DFT results

ordered HgS₀.₅Te₀.₅ (Pmn2₁), external pressure of 1.5 GPa by DFT (LDA) → cell volume per atom 28.2 Å³ per atom
HgCd₃SeS₂Te (Cm) by PET-MAD-S 1.6 (machine-learned potential) → cell volume per atom 28.6 Å³ per atom
Au₄Sr₄As₃P (Imm2), (001)-plane biaxial strain: -1.5% by DFT-PBEsol → cell volume per atom 24.3 Å³ per atom
4H-copper by DFT-PBEsol → cell volume per atom 11.3 Å³ per atom [lab value: Cu (Fm-3m): volume = 11.81 Å³/atom (diffraction)]
Li₆SrF₈ (R-3) by DFT-PBEsol → softest optical mode frequency at q = 0 (negative if unstable) 129.6 cm^-1, ε_∞ (isotropic average) 2.088, static refractive index n(0) averaged over directions 1.445, Δn (n_e − n_o) -0.002
Mg₄BeSSe₄ (R3m) by DFT (r2SCAN) → m_e* 0.23 m_e
Sn₂InAg (P4/mmm) by BLYP → heat of formation 0.13 eV per atom
SnLa₂MgO₆ (R-3) by DFT (LDA) → cell volume per atom 12.5 Å³ per atom
CsLiGa2S4 (I-4) by r²SCAN+D3(BJ) → m_e* 0.37 m_e
Bi₂Sc₆SbS₃ (C2/m), +1.6% uniaxial strain parallel to [010] by hybrid DFT (HSE06) → cell volume per atom 21.7 Å³ per atom
AlGa₃N₃P (R3m) by HLE17 → m_e* 0.16 m_e
Cs3RbPd2Te4 (C2), at 4 GPa by TASK → calculated minimum direct band gap 1.367 eV
HfSeH₂ (R3m) by mBEEF → heat of formation -0.73 eV per atom
HfTa2VC3 (R3m) by DFT-PBEsol (remark: without LO-TO splitting) → highest-frequency Γ mode without LO–TO splitting 704 cm^-1
VHfS₂Te₂ (P-6m2) by rVV10 → softest optical mode frequency at q = 0 (negative if unstable) 20.91 cm^-1
HfPdAl2 (P4/mmm) by N12 → softest optical mode frequency at q = 0 (negative if unstable) 139.6 cm^-1